Calculated properties

Fe3MnNi4 (space group I4/mmm, tetragonal) | PBEsol | density of states within about 0.4 eV of the Fermi level: 1.014 states/eV per atom | spin polarisation near the Fermi level: -18.19 % | largest spin moment on one atom: 2.745 μB
(001)-oriented gamma-AlLiO2 surface, 6.3 Å slab | PBEsol | mean distance to the nearest neighbour: 1.740 Å | distance between the film's outermost nuclei: 4.914 Å | shortest distance between two atoms: 1.672 Å
RuSi3W2Zr3 (space group Amm2, orthorhombic) | MACE-MPA-0 (machine-learned potential) | energy of formation: -0.72 eV/atom
FeB-type PtY (space group Pnma, orthorhombic) | PET-OMat-S (machine-learned potential) | energy of formation: -1.26 eV/atom; vs lab value: formation enthalpy -208 kJ/mol (powder, direct synthesis calorimetry at 1473 K)
(110)-oriented zinc-blende AlP surface (space group F-43m, cubic), 9.7 Å slab | SCAN | ionization energy: 6.02 eV
Pb3Sn (space group P3m1, trigonal) | LDA | density: 8.148 g/cm³ | mean distance to the nearest neighbour: 2.892 Å | lattice constant a: 4.724 Å | lattice constant c: 7.807 Å | mean distance from Pb to its 4 nearest neighbours: 2.912 Å
Sn2SeTe (space group R-3m), (11-20) surface, 8.8 Å film | PET-OMAD-S (machine-learned potential) | surface energy: 0.30 J/m2
NiPtSi2, (010)-cut slab, ~11 Å thick, indexed on the ordered crystal's axes | PBEsol | density of states within about 0.2 eV of the Fermi level: 0.340 states/eV per atom